First-principles data

formula & symmetry & case & functional & result & measured \\
\hline
Cd$_{2}$STe & Pmn2$_{1}$ & - & HSE06 & calculated minimum direct band gap 1.222 eV & - \\
AgCuSc$_{2}$Se$_{4}$ & I$\bar{4}$2m & -0.75% axial strain in the [001] direction & AM05 & calculated minimum direct band gap 1.368 eV & - \\
MgZnO$_{2}$ & P4/nmm & - & WC & calculated minimum direct band gap 2.998 eV & MgZnO2 (alloy, P63mc): band gap = 4.5 eV (film) \\
NiAs-type barium oxide & P6$_{3}$/mmc & - & LDA & calculated minimum direct band gap 2.319 eV & BaO (NaCl type, Fm-3m): smallest direct gap = 3.98 eV (single crystal, 2 K, direct gap at X point) \\
Au$_{3}$In$_{2}$GaO$_{6}$ & C2/m & - & HSE06 & calculated minimum direct band gap 1.203 eV & - \\
MgCdTeS & Pm & +3.6% shear, axes [001] and [010] & GW (G0W0@r2SCAN) & calculated minimum direct band gap 2.232 eV & - \\
MgCd3S2Se2 & R3m & -1% biaxial strain in the (0001) plane & r2SCAN+SOC & calculated minimum direct band gap 0.849 eV & - \\
CsNbCl$_{6}$ (cesium hexachloroniobate(V)) & R$\bar{3}$ & under an applied pressure of 4 GPa & HSE06 & calculated minimum direct band gap 3.425 eV & - \\
ZnSe (zinc selenide) & R3m & constrained to the ZnS lattice & HSE06 & calculated minimum direct band gap 3.182 eV & unstrained ZnSe (F-43m): band gap = 2.82 eV \\
B$_{2}$NP & R3m & - & PBE0 & calculated minimum direct band gap 3.115 eV & - \\
BaO$_6$Se$_2$Sr & R-3, No. 148 & - & HSE06 & calculated minimum direct band gap 5.953 eV & - \\
LaS$_{2}$ (lanthanum disulfide) & C2/m & constrained to the LaSe$_{2}$ lattice & DD-RSH-CAM & calculated minimum direct band gap 3.721 eV & - \\
LiCaScF$_{6}$ & P$\bar{6}$ & - & HSE06 & calculated minimum direct band gap 8.860 eV; directionally averaged hole effective mass (harmonic mean) 5.425 m_e; Hill-averaged shear modulus G$_{H}$ 42.18 GPa; isotropic Young's modulus in the Voigt–Reuss–Hill (VRH) scheme 109.8 GPa; c$_{11}$ 137.3 GPa; c$_{12}$ 69.23 GPa & - \\
ScBi$_{2}$SbS$_{6}$ & P1 & -1.2% axial strain in the [001] direction & PBEsol & calculated minimum direct band gap 1.459 eV & - \\
SrCaO$_{2}$ & I4$_{1}$/amd & - & HSE12 & calculated minimum direct band gap 5.479 eV & - \\
Pb$_{2}$SnBr$_{6}$ & R$\bar{3}$m & - & HSE06 & calculated minimum direct band gap 3.088 eV & - \\
LaYV2O8 & I-4 & -3% biaxial strain in the (100) plane & HISS & calculated minimum direct band gap 5.130 eV & - \\
Cu$_{2}$ZnSiS$_{2}$Te$_{2}$ & C2 & under biaxial strain of +1.5% in the (001) plane, other dimensions fixed & r2SCAN+D4+SOC & calculated minimum direct band gap 0.961 eV & - \\
Al2NP & Pmc21 & at 8 GPa & HSE06 & calculated minimum direct band gap 1.658 eV & - \\
Li2SiF6 & P-31m & - & HSE06 & calculated minimum direct band gap 11.26 eV & - \\
F (fluorine) & R$\bar{3}$m & under an applied pressure of 3 GPa & RS-DDH & calculated minimum direct band gap 9.124 eV & - \\
alpha-Bi2SeO5 & Aem2 & +4.5% biaxial strain in the (001) plane & r2SCAN+rVV10 & calculated minimum direct band gap 3.599 eV & - \\
Mg$_{2}$SeTe & I$\bar{4}$2d & - & PBE0-1/3+SOC & calculated minimum direct band gap 4.202 eV & - \\
MgZn$_{4}$Se$_{5}$ & I$\bar{4}$m2 & - & HSE06 & calculated minimum direct band gap 2.532 eV; directionally averaged hole effective mass (harmonic mean) 0.345 m_e; Hill-averaged shear modulus G$_{H}$ 25.91 GPa; isotropic Young's modulus in the Voigt–Reuss–Hill (VRH) scheme 67.85 GPa; c$_{11}$ 101.4 GPa; c$_{12}$ 27.69 GPa & - \\
CuAu-ordered copper indium sulfide & P$\bar{4}$m2 & - & HSE06 & calculated minimum direct band gap 1.165 eV & CuInS2 (chalcopyrite, I-42d): band gap = 1.5 eV \\
Be$_{2}$HgZn$_{3}$Te$_{6}$ & P3m1 & - & PBEsol0 & calculated minimum direct band gap 2.107 eV & - \\
InAl$_{2}$P$_{2}$Sb & Cm & +2.4% axial strain in the [100] direction & HSE06 & calculated minimum direct band gap 1.645 eV & - \\
RbCa$_{2}$Cl$_{5}$ & Immm & - & HSE06 & calculated minimum direct band gap 6.149 eV & - \\
CaMgSe$_{2}$ & R3m & - & HSE06 & calculated minimum direct band gap 3.369 eV; directionally averaged hole effective mass (harmonic mean) 0.417 m_e & - \\
LaTaO$_{4}$ (lanthanum tantalate) & I4$_{1}$/a & biaxial ε$_{∥}$ = +1.2%, (001) plane & HSE06 & calculated minimum direct band gap 6.477 eV; energy difference ΔE with respect to the unstrained lattice 3.142 meV atom⁻¹; mean in-plane stress σ$_{∥}$ (positive = tensile) 2.908 GPa & - \\
BSe (boron monoselenide) & P$\bar{3}$m1 & - & DSH & calculated minimum direct band gap 4.365 eV & - \\
LiAuP$_{2}$ & C2/m & - & HSE06 & calculated minimum direct band gap 2.063 eV & - \\